When the (11-20) face of rhombohedral BaPbH$_6$ in R-3m (thickness t = 3.6 Å) is calculated with WC, the electron affinity χ is 3.5 eV.

We ran DFT-PBEsol on the (100) face of tetragonal AgCoAl in I4mm (thickness t = 8.7 Å) and found that its average DOS within approximately ±0.2 eV of the Fermi level is 0.910 states/eV per atom.

We ran PBE+D3(BJ) on substitutional Te on the Br site in orthorhombic aurous bromide (AuBr) in Fddd (+2% biaxial strain in the (110) plane, 1/16 doping) and found that its theoretical largest E$_g$ near the Fermi energy is 1.313 eV and its theoretical energy of the lowest unoccupied state relative to the highest occupied state is 0.564 eV.

When a neutral Mg-on-Zn antisite defect (site 2 of 2) in trigonal Mg$_3$CdZn$_2$Se$_6$ in P3m1 (36-atom supercell, referenced to the pure elements) is calculated with SCAN (remark: doubtful: it includes the strain energy of another functional's geometry), the ΔE$_f$ is -1.5 eV.

We ran PBE+D3(BJ) on a freestanding sheet of monoclinic Bi$_2$InSbTe$_6$ in Pm (2-layer slab) (remark: doubtful) and found that its ionization potential (IP) is 5.1 eV.

We ran PBE0@PBE on Mg3Cd3Se4S2 in Cm and found that its theoretical bandgap energy is 3.0 eV.

When a neutral Al monovacancy in rhombohedral InAlAsSb in R3m (28-atom supercell, referenced to the pure elements) is calculated with DFT-r2SCAN (remark: doubtful: it includes the strain energy of another functional's geometry), the ΔE$_f$ is 0.9 eV.

We ran DFT-PBEsol on Ge2Hf3SiN8 in Pm and found that its density is 6.880 g/cc, its average nearest-neighbor distance ⟨d$_{NN}$⟩ is 1.879 Å, its lattice parameter along the a axis is 8.242 Å, its b lattice parameter is 3.224 Å, its unit-cell parameter c is 8.298 Å and its lattice parameter β (conventional cell) is 116.0 °.

We ran DFT-PBEsol on the (001) face of orthorhombic CoNi in Pmmn (thickness t = 17.1 Å) and found that its vacuum work function is 4.3 eV.

When monoclinic Hf$_2$N$_2$O in C2/m is calculated with MACE-MPA-0 (machine-learned potential), the formation energy per atom is -2.3 eV per atom.

When a freestanding sheet of monoclinic HfZrSe$_2$Te$_2$ in Pm (2-layer slab) is calculated with DFT (LDA), the average DOS within approximately ±0.2 eV of the Fermi level is 0.208 states/eV per atom.

We ran DFT-PBE on the (110) surface of ZrTiSi4 in F222 (4.3 Å film) and found that its average nearest-neighbor distance ⟨d$_{NN}$⟩ is 2.477 Å, its film thickness t from the outermost nuclear positions is 3.057 Å and its minimum atomic pair distance r$_{min}$ is 2.399 Å.

When rhombohedral K$_3$Au$_3$Sb$_2$ in R-3m is calculated with DFT-PBE, the average volume per atom is 32 Å^3/atom. As measured, it has a volume of 29.83 Å³/atom (diffraction).

When α-quartz silicon(IV) oxide is calculated with DFT-HSE06, the theoretical largest E$_g$ near the Fermi energy is 7.670 eV and the theoretical energy of the lowest unoccupied state relative to the highest occupied state is 7.670 eV. Measurements on SiO2 (P3221) find a band gap of 9.0 eV (quartz, approximate).

When trigonal ordered Ga$_{0.5}$Al$_{0.5}$As in P3m1 is calculated with DFT-r2SCAN, the theoretical largest E$_g$ near the Fermi energy is 1.253 eV and the theoretical energy of the lowest unoccupied state relative to the highest occupied state is 1.253 eV.

We ran PET-OMat-S (machine-learned potential) on La3Sc in Imm2 and found that its bulk modulus K is 27 GPa.

When a neutral P vacancy (site 3 of 3) in TaNb3P4 in C2 (32-atom cell, from the pure elements) is calculated with PET-OMat-S+D3(BJ) (machine-learned potential), the ΔE$_f$ is 4.6 eV.

When a freestanding sheet of tetragonal Ti$_2$CO$_2$ in I-4m2 (2-layer slab) is calculated with optB88-vdW, the theoretical direct gap E$_g$,dir is 1.060 eV.

When the (010) surface of In2GaSb2As in Cm (6.7 Å film) is calculated with HSE06+D3(BJ), the theoretical bandgap energy is 0.9 eV.

When a neutral S-on-W antisite defect in hexagonal NbW$_2$MoS$_8$ in P-6m2 (36-atom supercell, referenced to the pure elements) is calculated with vdW-DF (remark: doubtful: it includes the strain energy of another functional's geometry), the ΔE$_f$ is 6.2 eV.

When a freestanding sheet of monoclinic InScTe$_3$ in Cm (2-layer slab) is calculated with PBE+D3(BJ), the average nearest-neighbor distance ⟨d$_{NN}$⟩ is 2.874 Å, the thickness excluding van der Waals radii is 16.96 Å and the average interlayer distance d is 9.978 Å.

When substitutional Al on the Zn site (site 1 of 3) in monoclinic Hg$_2$Zn$_3$S$_2$Te$_3$ in Cm (1/9 substitution) is calculated with DFT-PBEsol, the lattice parameter along the a axis is 7.337 Å, the b lattice parameter is 4.234 Å, the unit-cell parameter c is 17.71 Å, the avg. dopant–NN distance (4 neighbors) is 2.631 Å and the volumetric strain based on volume per atom is 1.121 %.

We ran DFT-PBEsol on a (111)-cut slab of nickel (Ni) (approximately 10 Å thick, with Au on the outermost Ni sites) and found that its net magnetization is 0.4 Bohr magnetons per atom.

When substitutional P on the S site (site 2 of 3) in a sheet of ordered MoS$_{1.5}$Se$_{0.5}$ (5.56% P substitution) is calculated with DFT-r2SCAN, the thickness excluding van der Waals radii is 3.255 Å, the avg. dopant–NN distance (3 neighbors) is 2.402 Å and the change in the in-plane area per atom is 0.736 %.